DFT results

According to MACE-MPA-0 (machine-learned potential), ThNaKCl6 in #8 has a heat of formation of -2.19 eV/atom. According to optPBE-vdW, C28H20F4N6 in #11 (pressure: 3 GPa) (remark: doubtful: the cell isn't fully relaxed) has a calculated direct gap E_g,dir of 0.118 eV. Experimentally, C28H20F4N6 (P21/m) at ambient pressure has an optical gap of 0.81 eV (optical charge-transfer band).